- lithium niobate-type MgTiO₃: DFT-PBEsol volume 10 Å³/atom; vs experiment: MgTiO3 (R-3): volume = 10.25 Å³/atom (diffraction)
- CsBrF₂ (P6₃/mmc): BEEF-vdW volume 34 Å³/atom
- CoAl₄As₄Se (R3m): PET-OMat-S (machine-learned potential) volume 23 Å³/atom
- MnSc2S2Se2 (P1): DFT-r2SCAN volume 27 Å³/atom
- LaZnIn₂ (P4/mmm): PET-OMat-S (machine-learned potential) volume 26 Å³/atom
- YAl₂N₃ (Imm2): DFT-r2SCAN volume 13 Å³/atom
- YAl₂B₂N₅ (Imm2): DFT-r2SCAN volume 9 Å³/atom
- CoGe₂ (Cmce), +3% biaxial strain in the (100) plane: DFT-PBEsol volume 15 Å³/atom
- YLu₃Ni₄Sb₄ (P-43m): PET-OMat-S (machine-learned potential) volume 21 Å³/atom
- Ti₂C (P4₂/mnm): MACE-MPA-0 (machine-learned potential) volume 13 Å³/atom
- Au₅Si (P-62m): WC volume 17 Å³/atom
- Ba2AuAs (R-3m): AM05 volume 37 Å³/atom
- Pb₂CdSnTe₄ (P4mm), -2.4% biaxial strain in the (110) plane: r2SCAN+SOC volume 31 Å³/atom
- MgPtPd₂ (P4/mmm), -2% biaxial strain in the (001) plane: DFT-HSE06 volume 15 Å³/atom
- Si3As4 (P63/m): r2SCAN+SOC volume 25 Å³/atom
- AgZnAlTe₃ (P1): DFT (LDA) volume 29 Å³/atom